First-principles data

crystal; space group; case; theory; remark; result; experimental value
Na4Br3Cl; Pm-3m; -; GW (G0W0@PBE); -; calculated minimum direct energy gap 7.027 eV; -
MoFeP2; P-3m1; -; MACE-MPA-0 (machine-learned potential); -; volume 12.8 Å^3/atom; -
KTaS3; R3c; -; vdW-DF-cx; -; formation energy per atom -1.32 eV atom⁻¹; -
V3S4Se2; P-3m1; -; PBE+D3(BJ); doubtful; magnetization M 0.14 μB/atom; -
1T-HfSe2; -; -; PET-MAD-S 1.6+D3(BJ) (machine-learned potential); -; bulk modulus B_0 41 GPa; -
kagome LuMn6Sn6; P6/mmm; -; PBE; -; "unit-cell edge length a 5.430 Å; lattice constant c 8.942 Å; ρ 8.850 g cm⁻³; average distance from each atom to its closest neighbor 2.755 Å; minimum first-shell coordination distance d_min of Lu 2.970 Å; maximum first-shell Lu–neighbour separation r_max 3.505 Å"; a = 5.507, c = 8.994 Å
wurtzite AlSb; P63mc; -; PBEsol; -; calculated minimum direct energy gap 0.954 eV; AlSb (phase not stated): smallest direct gap 2.3 eV (0 K, at zone centre)
NaAsSSe; R3m; -; revPBE+D3(BJ); doubtful; orientationally averaged effective hole mass (harmonic average) 0.753 mₑ; -
BaSrTi2O6; Pm; at 6 GPa; PBE; -; "unit-cell edge length a 3.957 Å; lattice parameter b 3.931 Å; lattice constant c 7.898 Å; ρ 5.633 g cm⁻³; average distance from each atom to its closest neighbor 2.069 Å; minimum first-shell coordination distance d_min of Ba 2.766 Å"; -
α-quartz GeO2; P3221; -; PW91; -; calculated minimum direct energy gap 3.672 eV; band gap 6.6 eV (hexagonal, quartz type)
ordered Sn0.5Si0.5O2; I-4; (110) in-plane biaxial strain of +0.5%; PBEsol; -; effective mass of electrons 0.60 mₑ; -
ordered Sc0.6In0.2Al0.2N; Cm; (100) in-plane biaxial strain of +1.2%; PBE; -; volume 11.5 Å^3/atom; -
PdNiSi; P-62m; -; PBEsol; -; volume 12.3 Å^3/atom; -
Mg2PdZn; P4/mmm; -; PBEsol; -; bulk modulus B_0 77 GPa; -
wurtzite LiF; P63mc; +1% biaxial strain in the (11-20) plane; PBEsol; -; "strain energy per atom 0.189 meV atom⁻¹; direction-averaged in-plane stress σ_ip (positive for tension) 0.746 GPa"; -
ordered Ge0.25Si0.75; P3m1; -; PBEsol; -; volume 20.6 Å^3/atom; -